Ag3ScC in Pm-3m, cubic / PBEsol / atomic volume: 16.0 Å³ per atom
Zr2CaBaO6 in P4/mmm, tetragonal, P = 4 GPa / PBE / atomic volume: 14.2 Å³ per atom
MnVB4 in Pmmm, orthorhombic / PET-OMat-S (machine-learned potential) / atomic volume: 7.7 Å³ per atom
CaCuO2 in P4/mmm / LDA / atomic volume: 11.1 Å³ per atom
SiGe7 in P3m1, trigonal / Tersoff (force field) / atomic volume: 22.3 Å³ per atom
lead in Im-3m, cubic / rVV10 / atomic volume: 32.3 Å³ per atom [measured: Pb (Fm-3m): volume 30.32 Å³/atom (diffraction)]
D03 SnNi3 / PBEsol / atomic volume: 12.5 Å³ per atom [measured: volume 13.37 Å³/atom (diffraction)]
GeBi3SbSe7 in P3m1, trigonal / rev-vdW-DF2 / atomic volume: 28.1 Å³ per atom
Ta2SiGe in Pmmm, orthorhombic, P = 6 GPa / MACE-MPA-0 (machine-learned potential) / atomic volume: 15.9 Å³ per atom
MgCdCo4O8 in F-43m, +0.75% biaxial strain in the (110) plane / PBE / atomic volume: 10.3 Å³ per atom
β-Mn2V2O7 in C2/m, +2.4% uniaxial strain along [010] / vdW-DF / atomic volume: 13.2 Å³ per atom [measured: unstrained Mn2V2O7 (C2/m): volume 12.85 Å³/atom (diffraction)]
L10 AgAu, +3% uniaxial deformation along [100] / MACE-MPA-0 (machine-learned potential) / atomic volume: 18.1 Å³ per atom
titanium nitride, +1.5% uniaxial deformation along [111] / PBE / atomic volume: 9.7 Å³ per atom [measured: unstrained TiN (Fm-3m): volume 9.49 Å³/atom (diffraction)]
ruthenium / PBEsol / atomic volume: 13.3 Å³ per atom [measured: volume 13.57 Å³/atom (diffraction)]
GeZrO4 in P21/m, monoclinic / SevenNet-l3i5 (machine-learned potential) / atomic volume: 12.0 Å³ per atom [measured: GeZrO4 (I41/a): volume 10.41 Å³/atom (diffraction)]
Si2CSn in Pmm2, orthorhombic, P = 10 GPa / PET-OMat-S (machine-learned potential) / atomic volume: 16.3 Å³ per atom
rock-salt PbSe in Fm-3m, +2% biaxial strain in the (001) plane / revTPSS / atomic volume: 30.1 Å³ per atom [measured: unstrained PbSe (Fm-3m): volume 28.67 Å³/atom (298 K, diffraction)]
TiAl2PbO6 in R32, rhombohedral / SevenNet-0 (machine-learned potential) / atomic volume: 10.6 Å³ per atom
antimony in Pm-3m, cubic / r2SCAN / atomic volume: 29.6 Å³ per atom [measured: volume 31.55 Å³/atom (diffraction)]
Sr2ZrGeO6 in Fm-3m / MACE-MPA-0 (machine-learned potential) / atomic volume: 12.9 Å³ per atom
Ge3C in R3m, rhombohedral, P = 4 GPa / PET-MAD-S 1.6 (machine-learned potential) / atomic volume: 16.4 Å³ per atom
Zr4CdSnC2 in P-6m2 / LDA / atomic volume: 17.4 Å³ per atom
Al2Sc5P7 in C2/m, monoclinic / PET-OMAD-S (machine-learned potential) / atomic volume: 17.6 Å³ per atom
Sc2YLuO6 in R32, rhombohedral / SevenNet-l3i5+D3(BJ) (machine-learned potential) / atomic volume: 12.4 Å³ per atom
SnSi3C4 in P-43m, -1% biaxial strain in the (111) plane / GFN1-xTB (tight binding) / atomic volume: 11.5 Å³ per atom
InCo2Sb in C2/m, monoclinic, biaxially strained by -1.5% in the (100) plane / PBEsol / atomic volume: 15.7 Å³ per atom
AlIn2Cu3O6 in C2/m, monoclinic, biaxially strained by +3% in the (010) plane / MACE-MPA-0 (machine-learned potential) / atomic volume: 13.4 Å³ per atom
VScC2 in R-3m, rhombohedral, biaxially strained by +2.4% in the (10-10) plane / PET-OMat-S (machine-learned potential) / atomic volume: 10.9 Å³ per atom
Al6Ti2Ta in C222, orthorhombic / PBEsol / atomic volume: 16.5 Å³ per atom
niobium disulfide in P42/mnm, tetragonal / PET-OMAD-S (machine-learned potential) / atomic volume: 19.6 Å³ per atom
Cd3SSe2 in R3, rhombohedral, biaxially strained by +2% in the (0001) plane / PET-OMAD-S (machine-learned potential) / atomic volume: 27.6 Å³ per atom
Ag5Cl3I2 in Immm, orthorhombic, biaxially strained by +3% in the (001) plane / PET-OMat-S (machine-learned potential) / atomic volume: 25.4 Å³ per atom